We ran PBE+U on CrCo<sub>3</sub>Ge<sub>2</sub>O<sub>8</sub> (Imma, no. 74) and found that its magnetization M is 0.9 μ_B/atom. We ran GGA-PBEsol on NbV3O8 (Cm) and found that its magnetization M is 0.3 μ_B/atom. When ordered VS<sub>0.5</sub>Se<sub>1.5</sub> (P3m1, no. 156) (on the lattice of Mo2SSe3) is calculated with GGA-PBEsol, the magnetization M is 0.3 μ_B/atom. Experimentally, Ni0.75Pd0.25 (alloy, Fm-3m) at ambient pressure has a saturation moment per atom of 0.59 μB. We ran DFT-LDA on Ni3Pd (Fm-3m) (at 2.5 GPa) and found that its magnetization M is 0.4 μ_B/atom.